DFT results

Crystal	Space group	Case	Functional	Remark	Result	measured
SnScCuS4	Imma	at 300 K	r2SCAN meta-GGA	-	wavenumber below which modes carry 50% of the heat in a polycrystal with 100 nm grains 54 cm-1; wavenumber below which modes carry 90% of the heat in a polycrystal with 100 nm grains 167 cm-1	-
C54 titanium disilicide	-	-	r2SCAN meta-GGA	-	pressure shift rate of the highest-frequency vibrational mode 4.8 cm-1/GPa; Grüneisen parameter of the highest-frequency mode 1.57; minimum of −∂ln ω_i/∂ln V over modes with ω_i ≥ 50 cm-1 0.74; K 147 GPa	bulk modulus = 148.9 GPa (single crystal, Hill average of Nakamura's measured elastic constants)
AlPoBr	P21/c	at 600 K	r2SCAN+rVV10	-	wavenumber below which modes carry 50% of the heat in a polycrystal with 100 nm grains 27 cm-1; wavenumber below which modes carry 90% of the heat in a polycrystal with 100 nm grains 259 cm-1	-
MoCa3N4	Pmn2_1	-	r2SCAN meta-GGA	signs depend on the cell's orientation	piezoelectric charge coefficient d15 3.8 pC/N; piezoelectric charge coefficient d24 3.8 pC/N; piezoelectric charge coefficient d31 13.4 pC/N; piezoelectric charge coefficient d32 10.1 pC/N; piezoelectric charge coefficient d33 -36.3 pC/N	-